## SiGe (space group P63/mmc, #194)
GGA-PBEsol results
average Fermi velocity: 11.72 10⁵ m/s
structural energy difference relative to the Pmna form: 260.3 meV atom⁻¹

## LaPdAl3 (space group I4mm, #107)
rev-vdW-DF2 results
volume: 20.4 Å³/atom

## Ga3Al2P3As2 (space group Imm2, #44)
GGA-PBEsol results
cell parameter a: 3.917 Å
unit-cell parameter b: 3.918 Å
c: 27.64 Å
mass per unit volume: 3.961 g cm⁻³
mean nearest-neighbour (NN) spacing: 2.385 Å

## strontium metaniobate (space group P4/mmm, #123)
MACE-MPA-0 (machine-learned potential) results
minimum optical phonon frequency ω_min at the Γ point (imaginary modes negative): -142.4 cm-1

## NaLaSn2O6 (space group Fm-3m, #225), under 2.5 GPa
LDA results
volume: 12.6 Å³/atom

## AuAg2Sn3 (space group Fmm2, #42), uniaxial strain ∥ [100]: -3%
GGA-PBEsol results
volume: 21.0 Å³/atom

## Y2Sc2InN5 (space group R3m, #160), uniaxial strain ∥ [0001]: -2.25%
RPBE results
harmonic mean of the directional hole effective masses: 0.645 m0

## Zn5Se4Te (space group I-4m2, #119)
revTPSS results
computed smallest direct gap: 1.226 eV

## Hf4CN3 (space group Cmmm, #65), biaxially strained by +3% in the (100) plane
r²SCAN results
remark: doubtful
E_strained − E_unstrained: 35.74 meV atom⁻¹

## KHF2 (space group I4/mcm), -0.75% uniaxial strain along [100]
LDA results
c: 6.519 Å
mass per unit volume: 2.679 g cm⁻³
mean nearest-neighbour (NN) spacing: 1.517 Å
smallest first-neighbour distance of fluorine: 1.143 Å
longest F–neighbour distance in the first coordination sphere: 1.143 Å
mean ε_trans: 0.250 %
experiment: unstrained KHF2 (F5_2 type, I4/mcm): a = 5.68, c = 6.82 Å; unstrained KHF2 (α, I4/mcm): density = 2.37 g/cm³ (relative density)

## MgCd2STe2 (space group Imm2)
PET-OMat-S (machine-learned potential) results
bulk elastic modulus: 40 GPa

## Hf2ZrGeO8 (space group Cm)
GGA-PBE results
mass per unit volume: 7.955 g cm⁻³
mean nearest-neighbour (NN) spacing: 1.970 Å
cell parameter a: 12.53 Å
unit-cell parameter b: 3.652 Å
c: 5.935 Å
conventional-cell β: 94.39 °

## MgCd2ZnSe4 (space group I-4), +2.4% biaxial strain in the (001) plane, other dimensions held
WC results
me*: 0.09 m0

## CrMoN2 (space group P-3m1, #164), under 4 GPa
MACE-MPA-0 (machine-learned potential) results
volume: 9.2 Å³/atom

## Cd2TeSe (space group Cm), +1.5% uniaxial strain along [010]
r²SCAN results
me*: 0.09 m0

## Mg2CdZn3O6 (space group P3m1, #156)
GGA-PBE results
harmonic mean of the directional hole effective masses: 1.170 m0
modulus of rigidity (Hill average): 64.60 GPa
isotropic Young's modulus in the Voigt–Reuss–Hill (VRH) scheme: 169.9 GPa
C11: 251.1 GPa
C12: 108.0 GPa

## TiWO5 (space group Pmm2), +1.6% uniaxial strain along [010]
GGA-PBE results
E_strained − E_unstrained: 2.030 meV atom⁻¹
applied uniaxial stress (σ > 0 for tension): 3.228 GPa

## In2Fe3AlO9 (space group Cmcm, #63)
PBE+U results
net spin moment: 0.00 Bohr magnetons per atom

## Ta2W3N5 (space group P-6m2), +2.4% biaxial strain in the (0001) plane
GGA-PBE results
cell parameter a: 2.978 Å
c: 14.27 Å
mass per unit volume: 14.90 g cm⁻³
mean nearest-neighbour (NN) spacing: 2.225 Å
smallest first-neighbour distance of tantalum: 2.238 Å
longest Ta–neighbour distance in the first coordination sphere: 2.247 Å

## RbYOTe (space group Pmm2, #25)
GGA-PBE results
volume: 34.5 Å³/atom

## MoPd2NiGe2 (space group P-4m2), -2.4% biaxial strain in the (100) plane
r²SCAN results
c: 6.606 Å
mass per unit volume: 9.657 g cm⁻³
out-of-plane strain ε⊥ for the (100) orientation: 3.985 %

## GeSi4C (space group P3m1, #156), biaxially strained by -2% in the (0001) plane
GFN1-xTB (tight binding) results
volume: 18.1 Å³/atom

## zirconium oxysulfide (space group P213, #198)
GGA-PBEsol results
minimum optical phonon frequency ω_min at the Γ point (imaginary modes negative): 137.6 cm-1
average ε∞: 7.889
static refractive index n(0) averaged over directions: 2.809
Δn (ne − no): 0.000

## lead selenide (space group I4/mmm, #139)
LDA results
volume: 27.1 Å³/atom
experiment: PbSe (Fm-3m): volume = 28.67 Å³/atom (298 K, diffraction)